Calculated properties

tetragonal AgFeO2 (I-42d) | LDA | largest on-site spin moment: 3.524 μ_B
monoclinic TiIn (P21/m) | LDA | density of electronic states g(E) within roughly 0.2 eV on either side of the Fermi level: 1.159 states/eV per atom
trigonal Sc2Ge (P-3m1) | rVV10 | elastic constant C44: 10.76 GPa
dehydroxylated pyrophyllite (Al2Si4O11) (P-1) | HSE06+D3(BJ) (remark: without LO-TO splitting) | ω_max(Γ): 1152 1/cm
tetragonal Zr2NbC2N (I4/mmm) | BEEF-vdW | formation energy from the elements: -0.97 eV per atom
21R-SiC, +3.6% uniaxial strain along [1-100], other dimensions held | DSH | calculated band gap Eg: 2.77 eV [experiment: unstrained SiC (21R, R3m): band gap 2.86 eV (exciton energy gap, at 4.2 or 6 K)]
orthorhombic Cr2Mn (Cmcm), -1.6% biaxial strain in the (010) plane | CHGNet 0.3.0 (machine-learned potential) (remark: without LO-TO splitting) | ω_max(Γ): 212 1/cm
orthorhombic TiRu2NiAl2 (Cmmm) | HSE06 | formation energy from the elements: -0.91 eV per atom
rhombohedral MnHfF6 (R-3) | PBEsol (remark: doubtful) | hole effective mass (harmonic mean over directions): 1.778 m_e
WVC2 (R-3m) | PBEsol+DMFT | max. long-lived d moment (PM state): 0.200 μ_B | maximum short-time (τ = 0) d-shell moment: 1.764 μ_B | quasiparticle mass enhancement 1/Z: 1.160
TaWRu4Pt2 (I4/mmm) | r2SCAN | formation energy from the elements: -0.35 eV per atom
trigonal MgLaNi2As2 (P-3m1) | PBEsol | in-plane ρλ product: 17.06 10⁻¹⁶ Ω m² | out-of-plane (c-axis) ρλ product: 14.16 10⁻¹⁶ Ω m² | Hill-averaged Poisson ratio: 0.285 | polycrystalline longitudinal sound velocity: 5.160 km s⁻¹ | S-wave velocity of the polycrystalline material: 2.831 km s⁻¹ | ΘD (elastic): 366.3 K
InTe-II, -3% uniaxial strain along [111] | r2SCAN | wavenumber of the lowest-lying optical phonon at the Brillouin zone centre (negative if imaginary): 82.45 1/cm
Nb5WC3 (P3m1) | LDA | V/N: 13.3 Å3/atom
B19 WIr, -1.5% biaxial strain in the (100) plane | SCAN | calculated band gap Eg: 0.00 eV
rhombohedral NiCuAl2 (R3m) | LDA | calculated band gap Eg: 0.00 eV
tetragonal Sc3Pt2Zn (P4/mmm) | r2SCAN+SOC (remark: doubtful) | density of electronic states g(E) within roughly 0.2 eV on either side of the Fermi level: 0.460 states/eV per atom
orthorhombic SrAl (Cmcm) | PBEsol | electron-phonon coupling strength λ: 0.343 | electronic mean free path ℓ at 300 K: 4.821 nm
tetragonal ordered Ti0.5Zr0.5TaSi (I4mm) | r2SCAN | formation energy from the elements: -0.65 eV per atom
Hf2TiSe4S2 (P-1) | optB86b-vdW | calculated band gap Eg: 0.18 eV
cubic TiMnRhGe (F-43m), +1.6% biaxial strain in the (001) plane | MACE-MPA-0 (machine-learned potential) | elastic strain energy: 4.437 meV per atom | avg. in-plane stress (+ = tension): 3.134 GPa
orthorhombic In2Ga4AlP7 (Imm2), +2% uniaxial strain along [100] | r2SCAN (remark: without LO-TO splitting) | ω_max(Γ): 444 1/cm
hexagonal Mg3Sc3Rh2 (P-62m) | PBEsol | electron-phonon resistivity at 300 K: 37.9 μΩ·cm
alpha-Sn (Fd-3m) | PBEsol | V/N: 34.8 Å3/atom [experiment: volume 34.19 Å³/atom (diffraction)]